BaTh2O2N2 (R-3m); r2SCAN+rVV10; V/N: 17 Å³/atom
In2Se2S (R3m); r2SCAN+rVV10; V/N: 26 Å³/atom
arsenolite (arsenic trioxide) (Fd-3m); r2SCAN+rVV10; V/N: 16 Å³/atom [observed: volume = 16.98 Å³/atom (diffraction)]
TlAlTe2 (Immm); r2SCAN+rVV10; V/N: 33 Å³/atom
Cu2MnO4 (P2_1/c); r²SCAN; V/N: 10 Å³/atom
Hg3SeS2 (C2); r2SCAN+D4; V/N: 25 Å³/atom
Ti4WSi3 (P-31m); r²SCAN; V/N: 15 Å³/atom
PbFCl-type calcium hydride chloride (P4/nmm); r2SCAN+rVV10; V/N: 16 Å³/atom [observed: volume = 16.96 Å³/atom (diffraction)]
Mn4FeRh (P4/mmm); r²SCAN; V/N: 14 Å³/atom
Zr5Ga3B (P6_3/mcm); r²SCAN; V/N: 18 Å³/atom
TiMoNi2B2 (P2_1/m); r²SCAN; V/N: 10 Å³/atom
La2CeO5 (R-3m); r²SCAN; V/N: 15 Å³/atom
ScMgGe (Pnma); r²SCAN; V/N: 20 Å³/atom
RbFeF3 (I4/mcm); r²SCAN; V/N: 14 Å³/atom
RaThBr6 (R-3); r²SCAN; V/N: 35 Å³/atom
NiMo3Te4 (P-1); GGA-PBE; V/N: 23 Å³/atom
protoenstatite (magnesium metasilicate); r²SCAN; V/N: 11 Å³/atom [observed: volume = 10.76 Å³/atom (298 K, diffraction)]
K2AgCuCl6 (P2_1/c); r2SCAN+rVV10; V/N: 24 Å³/atom
TlSrTaO4 (Cmcm); HSE06; V/N: 15 Å³/atom
grattarolaite (Fe3O3(PO4)) (R3m); r2SCAN+U; V/N: 12 Å³/atom [observed: volume = 11.54 Å³/atom (diffraction)]
YCo3 (Cmcm); r²SCAN; V/N: 16 Å³/atom [observed: YCo3 (R-3m): volume = 14.79 Å³/atom (diffraction)]
Pb2CuO2Br2 (P21/m); r2SCAN+rVV10; V/N: 21 Å³/atom
CsNi3F12 (P-1); r2SCAN+U; V/N: 14 Å³/atom
LiCrPb6S2 (P3m1); GGA-PBEsol; V/N: 24 Å³/atom